Calculated properties

* tetragonal ordered Hf$_{0.25}$Ti$_{0.75}$N (space group P4/mmm, No. 123): GFN1-xTB (tight binding) mean atomic volume 9.4 Å3/atom
* zinc-blende BP (space group F$\bar{4}$3m, No. 216): PET-OMat-S (machine-learned potential) mean atomic volume 11.7 Å3/atom; vs experiment: volume 11.68 Å³/atom (diffraction)
* CuAu-ordered GaP$_{0.5}$As$_{0.5}$, +0.75% biaxial strain in the (001) plane: PET-MAD-S 1.6+D3(BJ) (machine-learned potential) mean atomic volume 21.3 Å3/atom
* TiWRuC (space group P-6m2): r2SCAN mean atomic volume 12.6 Å3/atom
* MgZnSe2 (space group P3m1): LDA+SOC mean atomic volume 23.5 Å3/atom
* tetragonal Pb$_{2}$SnS$_{2}$Se (space group I4/mmm, No. 139): PET-OMAD-S (machine-learned potential) mean atomic volume 25.9 Å3/atom
* Ga (space group Cmce), at 10 GPa: r2SCAN mean atomic volume 17.1 Å3/atom; vs experiment: Ga (Cmce) at ambient pressure: volume 19.47 Å³/atom (diffraction)
* Pb2MgSe2Te (space group I4/mmm): LDA mean atomic volume 26.6 Å3/atom
* antiperovskite InSc$_{3}$B: rev-vdW-DF2 mean atomic volume 20.2 Å3/atom; vs experiment: volume 18.96 Å³/atom (diffraction)
* tetragonal Ga$_{2}$PN (space group P$\bar{4}$m2, No. 115): PBEsol mean atomic volume 15.4 Å3/atom
* tetragonal Mo$_{3}$Al (space group P4/mmm, No. 123): PBE mean atomic volume 15.6 Å3/atom
* B3 AlP: GFN1-xTB (tight binding) mean atomic volume 21.5 Å3/atom
* trigonal ordered Ge$_{0.25}$Si$_{0.75}$ (space group P3m1, No. 156), -1% uniaxial strain along [0001]: PET-OMAD-S (machine-learned potential) mean atomic volume 20.5 Å3/atom
* C15 Ni$_{2}$La: LDA mean atomic volume 15.3 Å3/atom; vs experiment: volume 16.29 Å³/atom (diffraction)
* fcc Ca (space group Fm$\bar{3}$m, No. 225): WC mean atomic volume 39.6 Å3/atom; vs experiment: volume 43.63 Å³/atom (299 K, diffraction)
* ZnTe, +3% uniaxial strain along [111]: PBE mean atomic volume 29.8 Å3/atom; vs experiment: unstrained ZnTe (F-43m): volume 28.22 Å³/atom (diffraction)
* tetragonal ordered In$_{0.5}$Al$_{0.5}$P (space group P$\bar{4}$m2, No. 115): r2SCAN mean atomic volume 23.0 Å3/atom
* beta-Sn (space group I4$_{1}$/amd, No. 141): r2SCAN mean atomic volume 27.6 Å3/atom; vs experiment: volume 27.06 Å³/atom (298 K, diffraction)
* D022 Al$_{3}$Ta (space group I4/mmm, No. 139), at 6 GPa: PBE mean atomic volume 15.3 Å3/atom; vs experiment: Al3Ta (I4/mmm) at ambient pressure: volume 15.75 Å³/atom (293 K, diffraction)
* AuGa2 (space group Fm-3m), +3% uniaxial strain along [001]: PBE mean atomic volume 19.9 Å3/atom; vs experiment: unstrained AuGa2 (Fm-3m): volume 18.57 Å³/atom (diffraction)
* trigonal GaSrSiH (space group P3m1, No. 156), -1% biaxial strain in the (0001) plane: PBE mean atomic volume 18.9 Å3/atom; vs experiment: unstrained GaSrSiH (P3m1): volume 19.00 Å³/atom (diffraction)
* hexagonal TiB$_{2}$, +2% biaxial strain in the (0001) plane: PET-OMat-S (machine-learned potential) mean atomic volume 8.8 Å3/atom; vs experiment: unstrained TiB2 (P6/mmm): volume 8.59 Å³/atom (diffraction)
* rhombohedral LaKTe$_{2}$ (space group R$\bar{3}$m, No. 166): PET-OMat-S (machine-learned potential) mean atomic volume 39.7 Å3/atom; vs experiment: volume 38.36 Å³/atom (diffraction)
* NaNCO (space group R3m), -1% biaxial strain in the (11-20) plane: PET-OMat-S (machine-learned potential) mean atomic volume 14.7 Å3/atom; vs experiment: unstrained NaNCO (R3m): volume 13.93 Å³/atom (diffraction)
* alpha-quartz SiO2 (space group P3221): LDA mean atomic volume 12.1 Å3/atom; vs experiment: volume 12.56 Å³/atom (diffraction)
* antifluorite Rb2Se (space group Fm-3m): PET-OMAD-S (machine-learned potential) mean atomic volume 41.9 Å3/atom; vs experiment: volume 42.97 Å³/atom (diffraction)
* rock-salt SrS (space group Fm$\bar{3}$m, No. 225): PBE mean atomic volume 27.8 Å3/atom; vs experiment: volume 27.27 Å³/atom (diffraction)
* MgPb3S4 (space group Pm-3m): PET-OMAD-S (machine-learned potential) mean atomic volume 24.1 Å3/atom
* hexagonal NbAs (space group P6$_{3}$/mmc, No. 194): PET-MAD-S 1.6 (machine-learned potential) mean atomic volume 17.7 Å3/atom; vs experiment: NbAs (I41md): volume 17.39 Å³/atom (diffraction)
* ceria (CeO$_{2}$) (space group Fm$\bar{3}$m, No. 225), -1.5% biaxial strain in the (001) plane: SevenNet-l3i5 (machine-learned potential) mean atomic volume 13.3 Å3/atom; vs experiment: unstrained CeO2 (Fm-3m): volume 13.19 Å³/atom (295 K, diffraction)
* antifluorite Li$_{2}$S: PET-OMAD-S (machine-learned potential) mean atomic volume 15.0 Å3/atom; vs experiment: volume 15.62 Å³/atom (diffraction)
* hexagonal CdSe (space group P6$_{3}$/mmc, No. 194): PBE+D3 mean atomic volume 23.1 Å3/atom; vs experiment: CdSe (P63mc): volume 28.05 Å³/atom (diffraction)